DFT results

Compound	Space group	Theory	Result	expt.
t-lanthanum orthoniobate	-	r2SCAN	average volume per atom 14.2 Å³ per atom	LaNbO4 (C2/c): volume 13.85 Å³/atom (diffraction)
C4Si2Ti5W	No. 156	GAM	near-Fermi-level density of states (DOS, window half-width ≈ 0.4 eV) 0.302 states/eV per atom	-